Simulation summary

HfTa₂NbC₄ (space group R3m, no. 160) | MACE-MPA-0 (machine-learned potential) (remark: without LO-TO splitting) | highest phonon wavenumber at q = 0 (without LO–TO splitting) 688 cm⁻¹
Zn₂AsF (space group R3m, no. 160) | SevenNet-l3i5 (machine-learned potential) (remark: without LO-TO splitting) | highest phonon wavenumber at q = 0 (without LO–TO splitting) 305 cm⁻¹
Cu2CdTiS4 (space group I-42m), -1.5% biaxial strain in the (110) plane | PET-MAD-S 1.6 (machine-learned potential) (remark: without LO-TO splitting) | highest phonon wavenumber at q = 0 (without LO–TO splitting) 405 cm⁻¹
B1 HfC | optB88-vdW (remark: without LO-TO splitting) | highest phonon wavenumber at q = 0 (without LO–TO splitting) 421 cm⁻¹
ordered In₀.₆Al₀.₄P (space group R3m, no. 160) | MACE-MPA-0 (machine-learned potential) (remark: without LO-TO splitting) | highest phonon wavenumber at q = 0 (without LO–TO splitting) 430 cm⁻¹
wurtzite AlAs (space group P63mc), on the lattice of GaAs | RPBE (remark: without LO-TO splitting) | highest phonon wavenumber at q = 0 (without LO–TO splitting) 336 cm⁻¹; vs experiment: unstrained AlAs (zinc blende, F-43m): highest zone-centre phonon 363 cm⁻¹ (Raman)
Be₂GaN₂Cl (space group P-6m2, no. 187) | PET-OMAD-S+D3(BJ) (machine-learned potential) (remark: without LO-TO splitting) | highest phonon wavenumber at q = 0 (without LO–TO splitting) 737 cm⁻¹
tetragonal ZrO₂, +3% strain applied along the [001] axis | rigid-ion Morse (force field) (remark: doubtful: this method may have relaxed the cell to another structure than the given one; without LO-TO splitting) | highest phonon wavenumber at q = 0 (without LO–TO splitting) 719 cm⁻¹; vs experiment: unstrained ZrO2 (tetragonal, P42/nmc): highest zone-centre phonon 648 cm⁻¹ (powder, Raman spectroscopy)
KNaSe (space group F-43m), on the lattice of RbNaSe | MACE-MPA-0 (machine-learned potential) (remark: without LO-TO splitting) | highest phonon wavenumber at q = 0 (without LO–TO splitting) 120 cm⁻¹
BO₂N, 2D form, +1% in-plane uniaxial strain perpendicular to the shortest lattice vector | rev-vdW-DF2 (remark: without LO-TO splitting) | highest phonon wavenumber at q = 0 (without LO–TO splitting) 1284 cm⁻¹
In₂GaN₂As (space group Imm2, no. 44) | DFT-PBEsol (remark: without LO-TO splitting) | highest phonon wavenumber at q = 0 (without LO–TO splitting) 560 cm⁻¹
InLiS (space group C2/m, no. 12) | MACE-MPA-0 (machine-learned potential) (remark: without LO-TO splitting) | highest phonon wavenumber at q = 0 (without LO–TO splitting) 573 cm⁻¹
TiNb₂MoN₄ (space group P3m1, no. 156) | PET-MAD-S 1.6 (machine-learned potential) (remark: without LO-TO splitting) | highest phonon wavenumber at q = 0 (without LO–TO splitting) 567 cm⁻¹
LiAu₂ (space group P-3m1, no. 164) | PET-OMat-S (machine-learned potential) (remark: without LO-TO splitting) | highest phonon wavenumber at q = 0 (without LO–TO splitting) 402 cm⁻¹
InAlPAs (space group P3m1, no. 156), (0001) plane strained biaxially by -2.4%, remaining dimensions unchanged | DFT-PBE (remark: without LO-TO splitting) | highest phonon wavenumber at q = 0 (without LO–TO splitting) 396 cm⁻¹
RuNi3GeSi3 (space group Pm) | SevenNet-l3i5 (machine-learned potential) (remark: without LO-TO splitting) | highest phonon wavenumber at q = 0 (without LO–TO splitting) 393 cm⁻¹
Ta₄WMoC₆ (space group P3m1, no. 156) | PET-OMAD-S (machine-learned potential) (remark: without LO-TO splitting) | highest phonon wavenumber at q = 0 (without LO–TO splitting) 707 cm⁻¹
ordered Ge₀.₉Si₀.₁ (space group I-4m2, no. 119) | PET-OMAD-S (machine-learned potential) (remark: without LO-TO splitting) | highest phonon wavenumber at q = 0 (without LO–TO splitting) 380 cm⁻¹
rock salt LaSe (space group Fm-3m, no. 225) | MS2 (remark: without LO-TO splitting) | highest phonon wavenumber at q = 0 (without LO–TO splitting) 184 cm⁻¹
Rb₂Mg₅Sn₃ (space group I4/mmm, no. 139) | PET-OMAD-S (machine-learned potential) (remark: without LO-TO splitting) | highest phonon wavenumber at q = 0 (without LO–TO splitting) 261 cm⁻¹
Zr₂CN (space group P4/mmm, no. 123), +3% [001] uniaxial strain, lateral dimensions fixed | DFT (LDA) (remark: without LO-TO splitting) | highest phonon wavenumber at q = 0 (without LO–TO splitting) 527 cm⁻¹
MgSc₂NbO₆ (space group R32, no. 155) | SevenNet-l3i5 (machine-learned potential) (remark: without LO-TO splitting) | highest phonon wavenumber at q = 0 (without LO–TO splitting) 664 cm⁻¹
cubic BaZrO3 (space group Pm-3m), +4.5% biaxial strain in the (001) plane, other dimensions held | rigid-ion Morse (force field) (remark: without LO-TO splitting) | highest phonon wavenumber at q = 0 (without LO–TO splitting) 791 cm⁻¹; vs experiment: unstrained BaZrO3 (cubic perovskite, Pm-3m): highest zone-centre phonon 520 cm⁻¹ (ceramic, IR spectroscopy)
Ba₂NbSnO₆ (space group P4/mmm, no. 123) | MACE-MPA-0 (machine-learned potential) (remark: without LO-TO splitting) | highest phonon wavenumber at q = 0 (without LO–TO splitting) 497 cm⁻¹
PbGe₃ (space group Cmcm, no. 63) | DFT-PBE (remark: without LO-TO splitting) | highest phonon wavenumber at q = 0 (without LO–TO splitting) 245 cm⁻¹
WCrO₆ (space group P4/mmm, no. 123) | PET-OMat-S (machine-learned potential) (remark: without LO-TO splitting) | highest phonon wavenumber at q = 0 (without LO–TO splitting) 692 cm⁻¹
TiSi₂O₆ (space group C2, no. 5), -1.5% (001) biaxial strain | rigid-ion Morse (force field) (remark: without LO-TO splitting) | highest phonon wavenumber at q = 0 (without LO–TO splitting) 1035 cm⁻¹
ScF₃ (space group Fm-3m, no. 225) | DFT-PBE (remark: without LO-TO splitting) | highest phonon wavenumber at q = 0 (without LO–TO splitting) 427 cm⁻¹; vs experiment: ScF3 (Pm-3m): highest zone-centre phonon 520 cm⁻¹ (powder, infrared absorption band)
TiWO₅ (space group I4mm, no. 107) | MACE-MPA-0 (machine-learned potential) (remark: without LO-TO splitting) | highest phonon wavenumber at q = 0 (without LO–TO splitting) 919 cm⁻¹
PtLiAu2 (space group P2/m) | MACE-MPA-0 (machine-learned potential) (remark: without LO-TO splitting) | highest phonon wavenumber at q = 0 (without LO–TO splitting) 312 cm⁻¹
LaTaO4 (space group R-3m) | DFT-PBE (remark: without LO-TO splitting) | highest phonon wavenumber at q = 0 (without LO–TO splitting) 684 cm⁻¹; vs experiment: LaTaO4 (P21/c): highest zone-centre phonon 832 cm⁻¹ (polycrystal, 97.5% dense, infrared reflectivity fit)
SrAu₅ (space group P6/mmm, no. 191), +1.5% strain applied along the [0001] axis | PET-OMat-S (machine-learned potential) (remark: without LO-TO splitting) | highest phonon wavenumber at q = 0 (without LO–TO splitting) 163 cm⁻¹